First-principles data

Compound	Symmetry	Case	measured	Theory	Mean atomic volume [Å³ per atom]
In<sub>3</sub>GaN<sub>4</sub>	Pm	-	-	GFN1-xTB (tight binding)	16.1
FeAlO<sub>3</sub>	R32	P = 2 GPa	FeAlO3 (Pna21) at ambient pressure: volume 9.82 Å³/atom (30 K, diffraction)	DFT (PBEsol)	9.1
GeMo<sub>3</sub>C<sub>3</sub>Sn	P3m1	-	-	DFT (PBE)	15.8
Hf<sub>6</sub>CN<sub>5</sub>	P-3m1	+1% [1-100] uniaxial strain	-	DFT (PBEsol)	11.5
InGaN<sub>2</sub>	R3m	-	-	DFT (LDA)	13.2
Ta2CrV2N5	P3m1	-	-	CHGNet 0.3.0 (machine-learned potential)	9.6
CoZrNb<sub>2</sub>O<sub>8</sub>	P2	-	-	PBE+U	12.1
Ge<sub>2</sub>BiSbS<sub>5</sub>	Cm	-0.5% [001] uniaxial strain	-	PET-OMat-S (machine-learned potential)	25.4
K2SnBrClI4	I4mm	-	-	DFT (PBE)	41.2
RuCuAl<sub>2</sub>	Cmme	-1.2% [100] uniaxial strain	-	DFT (PBEsol)	13.0
CdHgSeTe	P3m1	-1.5% [0001] uniaxial strain	-	PBE+D3(BJ)	32.1
titanium monosilicide	Cmmm	P = 2.5 GPa	-	DFT (LDA)	13.6
Ga6P2AsSb3	Pm	-1.6% biaxial strain in the (001) plane	-	DFT (PBEsol)	24.0
IrCo6	Cmcm	-	-	DFT (PBEsol)	11.7
SnZr2GeO8	Pmm2	-	-	SevenNet-0 (machine-learned potential)	11.4
Pb<sub>3</sub>Ta<sub>3</sub>C<sub>4</sub>Ge<sub>2</sub>	P3m1	-	-	DFT (LDA)	18.7
calcium zirconate	P3m1	-	CaZrO3 (Pm-3m): volume 12.99 Å³/atom (diffraction)	DFT (PBE)	12.9
SrMg3	P63/mmc	+0.75% biaxial strain in the (0001) plane	-	DFT (r2SCAN)	30.4
Y<sub>2</sub>ScInN<sub>4</sub>	C2/m	biaxially strained by -1% in the (100) plane	-	DFT (LDA)	12.6
MgZn<sub>7</sub>S<sub>6</sub>Se<sub>2</sub>	P3m1	biaxially strained by -3% in the (0001) plane	-	DFT (r2SCAN)	19.9
Sr<sub>3</sub>ZrSn<sub>2</sub>O<sub>9</sub>	P4/mmm	-	-	CHGNet 0.3.0 (machine-learned potential)	14.2
GaCuInO<sub>4</sub>	R3m	P = 7.5 GPa	-	DFT (PBEsol)	11.1
ScHO2	Cmc21	-	-	MACE-MPA-0+D3(BJ) (machine-learned potential)	10.4
PbSnSSe	Amm2	P = 4 GPa	-	DFT (PBEsol)	23.6